| crystal | space group | system | theory | remark | energy of formation [eV/atom] | experimental value |
|---|---|---|---|---|---|---|
| Ge2SbScSe5 | - | two-dimensional structure | LDA | - | -0.62 | - |
| LiBiTe2 (lithium bismuth telluride) | I4_1/amd, #141 | - | RPBE+D3 | doubtful: it includes the strain energy of another functional's geometry | -0.52 | - |
| InMnO3 (indium manganese oxide) | P6_3/mmc, #194 | - | r2SCAN | not the ground state; doubtful: it includes the strain energy of another functional's geometry | -1.98 | - |
| iron dibromide | - | two-dimensional structure | rev-vdW-DF2 | - | -0.58 | - |
| ordered WHf0.5Ti0.5O4 | Pmma, #51 | SL with (m, n) = (2, 2) | PBEsol | doubtful: it includes the strain energy of another functional's geometry | -2.54 | - |
| Y2Au2SnGe | P3m1 | 1 + 1 superlattice | PET-OMat-S (machine-learned potential) | - | -0.83 | - |
| ZrTaCN | R3m, #160 | - | r2SCAN | doubtful: it includes the strain energy of another functional's geometry | -1.28 | - |
| ordered MoTe0.5S0.5Se | R3m, #160 | SL with (m, n) = (2, 2) | r2SCAN+rVV10 | doubtful: it includes the strain energy of another functional's geometry | -0.66 | - |
| Co2FeSi (cobalt iron silicide) | Fm-3m, #225 | - | r2SCAN | doubtful: it includes the strain energy of another functional's geometry | -0.44 | formation enthalpy -154 kJ/mol (powder, 298 K, high-temperature direct synthesis calorimetry) |
| InAlGaN3 (indium aluminum gallium nitride) | Pmm2, #25 | SL with (m, n) = (2, 2) | PET-MAD-S 1.6 (machine-learned potential) | - | -0.78 | - |
| MoNiCuAl | Pmmm | - | r2SCAN | doubtful: it includes the strain energy of another functional's geometry | -0.04 | - |
| rhodium monosilicide | Pnma, #62 | - | SevenNet-0 (machine-learned potential) | - | -0.85 | RhSi (P213): formation enthalpy -122.17 kJ/mol |
| HfZrCN | P3m1, #156 | SL with (m, n) = (1, 1) | r2SCAN | doubtful: it includes the strain energy of another functional's geometry | -1.42 | - |
| PdPtGeSi | Pmn21 | 2 + 2 superlattice | PBEsol | doubtful: it includes the strain energy of another functional's geometry | -0.54 | - |
| Ta2Mo2CN | P2/m, #10 | - | PBEsol | - | -0.56 | - |
| CdHgTe2 | P3m1 | - | PBE | - | -0.32 | - |
| Ca2SrMgSi2 (calcium strontium magnesium silicide) | Pmc2_1, #26 | SL with (m, n) = (1, 1) | PBE | - | -0.37 | - |
| MoS2 | - | sheet | LAK | doubtful: it includes the strain energy of another functional's geometry | -0.92 | - |
| ordered In0.75Ga0.25Te0.25Se0.25S0.5 | P3m1, #156 | SL with (m, n) = (3, 3) | PET-OMat-S+D3(BJ) (machine-learned potential) | - | -0.48 | - |
| TaNbSi2C4 | P3m1 | 2 + 2 superlattice | PBEsol | - | 0.13 | - |
| Cu-Ga compound Cu3Ga | P6_3/mmc, #194 | - | r2SCAN | doubtful: it includes the strain energy of another functional's geometry | -0.10 | - |
| TiMoSe4 (titanium molybdenum selenide) | P-6m2, #187 | - | PBE+D3(BJ) | - | -0.82 | - |
| ordered Ga0.5Al0.5Sb0.5As0.5 | Pm, #6 | SL with (m, n) = (1, 1) | PBE | - | -0.26 | - |
| ordered ScTa0.5Nb0.5O4 | Pmmm, #47 | SL with (m, n) = (1, 1) | WC | doubtful: it includes the strain energy of another functional's geometry | -3.16 | - |
| Pb4GeCSn2 | P3m1 | 1 + 1 superlattice | r2SCAN | - | 0.61 | - |
| TiPtSi2 (titanium platinum silicide) | Pmn2_1, #31 | - | WC | doubtful: it includes the strain energy of another functional's geometry | -0.64 | - |
| HfSn3Se8 | R-3m | - | r2SCAN | - | -0.66 | - |
| Ni-Co compound Ni4Co | I4/m, #87 | - | SevenNet-l3i5 (machine-learned potential) | - | 0.00 | - |
| WSiGe | Pmmn, #59 | SL with (m, n) = (2, 2) | r2SCAN | doubtful: it includes the strain energy of another functional's geometry | -0.07 | - |
| InGaSb2 | P3m1 | 1 + 1 superlattice | PET-MAD-S 1.6 (machine-learned potential) | - | -0.20 | - |
| KLaSb (potassium lanthanum antimonide) | Imm2, #44 | - | PBEsol | - | -0.49 | - |
| ordered Ga1.5Al0.5NSb | Cm, #8 | - | LDA | - | -0.25 | - |